Crystal & Symmetry & System & Functional & Remark & Result & expt. \\
\hline
Pd$_2$CuAl$_3$ intermetallic & P$\bar{3}$m1, #164 & - & TM & - & density of states within about 0.2 eV of the Fermi level 0.216 states/eV per atom & - \\
CuAgZnGeS4 & I-4 & - & LDA & - & shear modulus (Hill average) 29.97 GPa; Young's modulus (Hill average) 80.49 GPa; elastic constant C11 108.8 GPa; elastic constant C12 71.92 GPa; elastic constant C13 73.28 GPa & - \\
TaAu$_2$Cu intermetallic & P4/mmm, #123 & - & r2SCAN & without LO-TO splitting & highest zone-center phonon frequency 187 cm⁻¹ & - \\
ZnLaScCd & I-4m2 & on the lattice of MgLaScCd & r2SCAN & - & density of states within about 0.2 eV of the Fermi level 1.139 states/eV per atom; mean Fermi velocity 2.832 10⁵ m/s & - \\
IrCu$_4$Al$_3$ intermetallic & P3m1, #156 & - & MACE-MPA-0 (machine-learned potential) & - & formation energy -0.1 eV per atom & - \\
Ag$_8$CuNi intermetallic & Cmmm, #65 & - & r2SCAN & - & density of states within about 0.2 eV of the Fermi level 0.299 states/eV per atom & - \\
La$_3$PAs$_2$ & Immm, #71 & - & MS1 & - & calculated band gap 0.0 eV & - \\
RuCu$_2$Al$_2$ intermetallic & Cm, #8 & - & LDA & - & density of states within about 0.2 eV of the Fermi level 0.325 states/eV per atom & - \\
orthorhombic lanthanum yttrium oxide & Pnma, #62 & - & r2SCAN & - & lattice constant a 6.089 Å; lattice constant b 8.527 Å; lattice constant c 5.884 Å; density 5.996 g/cm³; mean distance to the nearest neighbour 2.277 Å; shortest distance from Y to another atom 2.241 Å & a = 5.89, b = 6.086, c = 8.511 Å (orthorhombic perovskite, Pbnm setting, on the paper's own axes) \\
2H-tungsten diselenide & - & shear strain of +6.75% between the [1$\bar{1}$00] and [11$\bar{2}$0] directions & LDA & - & energy relative to the unstrained cell 23.52 meV/atom; shear stress 5.645 GPa & - \\
dizirconium carbide & P$\bar{3}$m1, #164 & - & HSE06 & - & volume 17 Å³ per atom & - \\
NaRbSeO$_4$ & I$\bar{4}$, #82 & - & SevenNet-0 (machine-learned potential) & without LO-TO splitting & highest zone-center phonon frequency 816 cm⁻¹ & - \\
BaCuSbSe$_3$ & P2$_1$/m, #11 & - & PET-MAD-S 1.6 (machine-learned potential) & - & formation energy -1.0 eV per atom & - \\
TaAgCu$_4$ intermetallic & F$\bar{4}$3m, #216 & - & PBEsol & - & density of states within about 0.2 eV of the Fermi level 0.256 states/eV per atom; shear modulus (Hill average) 87.49 GPa; Young's modulus (Hill average) 226.9 GPa; elastic constant C11 283.6 GPa; elastic constant C12 137.2 GPa; elastic constant C44 98.54 GPa & - \\
LiNi2Si & Fm-3m & - & r2SCAN & - & lowest optical phonon at the zone centre (negative if imaginary) 203.2 cm⁻¹; electron-phonon coupling constant λ 0.285; electrons' mean free path at 300 K 13.71 nm & - \\
MgLu$_3$Y$_2$ intermetallic & P4/mmm, #123 & using the MgLa$_3$Y$_2$ cell parameters & AM05+U & - & calculated band gap 0.0 eV & - \\
GaB$_2$As$_3$ & P3m1, #156 & - & PBEsol & without LO-TO splitting & highest zone-center phonon frequency 658 cm⁻¹ & - \\
In$_6$P$_5$As & P$\bar{4}$m2, #115 & - & PBEsol & - & formation energy -0.2 eV per atom & - \\
HfSnSe$_2$Te$_2$ & C2/m, #12 & - & HSE06+D3(BJ) & without LO-TO splitting & highest zone-center phonon frequency 211 cm⁻¹ & - \\
Ti6BAs2 & P-62m & - & MACE-MPA-0 (machine-learned potential) & - & shear modulus (Hill average) 86.95 GPa; Young's modulus (Hill average) 222.3 GPa; elastic constant C11 280.1 GPa; elastic constant C12 130.7 GPa; elastic constant C13 110.0 GPa; elastic constant C33 250.0 GPa & - \\
zinc aluminum selenide & I$\bar{4}$2m, #121 & - & DD-r2SCANH & - & calculated smallest direct gap 3.552 eV & ZnAl2Se4 (I-4): band gap = 3.52 eV (at 13 K, by optical spectroscopy, on a single crystal) \\
Pd$_2$PtAg intermetallic & P4/mmm, #123 & - & r2SCAN & - & lowest optical phonon at the zone centre (negative if imaginary) 81.17 cm⁻¹ & - \\
Sc$_2$ZnO$_4$ (scandium zinc oxide) & R3m, #160 & - & r2SCAN & - & formation energy -3.1 eV per atom & - \\
ordered In$_{0.4}$Ga$_{0.4}$Al$_{0.2}$As & I$\bar{4}$m2, #119 & +1.6% (001) biaxial strain & PET-OMat-S (machine-learned potential) & - & lowest optical phonon at the zone centre (negative if imaginary) 47.86 cm⁻¹ & - \\